When SbBr3 (P212121) is measured, the volume is 34.39 Å³/atom (diffraction). When SbBr3 (space group R-3) (no spin) is calculated with r2SCAN+rVV10, the cell volume per atom is 35.3 Å3/atom.
When Cl₆Cs₂MnPd (space group P4/mmm) is calculated with r2SCAN+U+rVV10, the enthalpy of formation is -1.66 eV per atom.
We ran r2SCAN+rVV10 on KCu3S3 (space group Fmmm) and found that its enthalpy of formation is -0.54 eV per atom.
When Mo2Mn4ZnAl (space group R-3m) is calculated with r²SCAN, the net magnetization is 1.41 μ_B/atom.
When HgNi₃PbS₂ (space group R3̄m) is calculated with r²SCAN, the enthalpy of formation is -0.36 eV per atom.
We ran GGA-PBE on Cu₃Ti₄V₂ (space group I4/mmm) and found that its enthalpy of formation is -0.06 eV per atom.
When CrF₄InRb (space group Cccm) is calculated with r2SCAN+U, the crystallographic density Dx is 3.79 g/cc and the E_hull (compound itself excluded from the hull) is 227 meV per atom.
When BaMgO₄Si (space group P6₃) is calculated with GGA-PBE, the cell volume per atom is 15.5 Å3/atom.
When β-Cl₃Ti (space group P6₃/mcm) (bands: r2scan) is calculated with r²SCAN, the W (frontier d-orbital bandwidth) is 3.66 eV, the largest hopping integral in the frontier d bands is 0.656 eV and the spread in frontier d-orbital energies εd is 1.71 eV.
Experiment gives Cr2MnS4 (Fd-3m) a volume of 18.45 Å³/atom (diffraction). We ran r2SCAN+rVV10 on spinel Cr₂MnS₄ (space group Fd3̄m) and found that its cell volume per atom is 18.2 Å3/atom.
We ran r2SCAN+D4 on F₃PS (space group P3̄m1) and found that its crystallographic density Dx is 1.86 g/cc and its E_hull (compound itself excluded from the hull) is 12 meV per atom.
We ran r2SCAN+U on AuFeO₆Sr₂ (space group C2/m) and found that its enthalpy of formation is -1.84 eV per atom.